First-principles data

| Crystal | Space group | System | Theory | Remark | Result | observed |
|---|---|---|---|---|---|---|
| NiPtFe2 | No. 99 | +1% strain applied along the [001] axis | DFT (PBEsol) | - | mean strain normal to the load axis -0.331 % | - |
| wurtzite InAs | - | - | PET-OMat-S+D3(BJ) (machine-learned potential) | without LO-TO splitting | maximum zone-center phonon frequency (no LO-TO splitting) 209 cm⁻¹ | InAs (P63mc): highest zone-centre phonon = 217.2 cm⁻¹ (nanostructure, 78 K, Raman scattering) |
| GdBaSi4 | No. 71 | - | DFT (PBEsol) | - | electronic density of states near the Fermi level (within about 0.2 eV) 0.508 states/eV per atom; electron spin polarization in an energy window around E_F -18.23 %; maximum site-projected spin moment 6.747 μ_B | - |
| WMoS2Se2 | P3m1 | -1.5% biaxial strain in the (0001) plane | DFT (LDA) | - | calculated smallest valence-to-conduction band gap at the same k-point 1.633 eV | WMoS2Se2 (alloy, P63/mmc): optical gap = 1.74 eV (nanostructure, UV-Vis absorbance) |
| NbTaLiKO6 | No. 146 | - | DFT (PBE) | - | reciprocal of the direction-averaged inverse hole effective mass 1.594 m₀ | - |
| LaYTa2O8 | C2 | - | SevenNet-l3i5 (machine-learned potential) | - | compression modulus 135 GPa | - |
| Pd3Nb2Se8 | Pbam | +1% biaxial strain in the (001) plane | DFT (r2SCAN) | - | reciprocal of the direction-averaged inverse hole effective mass 0.765 m₀; total energy per atom referenced to zero strain 0.426 meV/atom; average in-plane normal stress (+ tensile, − compressive) 0.423 GPa | - |
| Sn2AlMn2In | No. 99 | ferromagnetic | DFT (PBE) | - | volume 19.6 Å3/atom | - |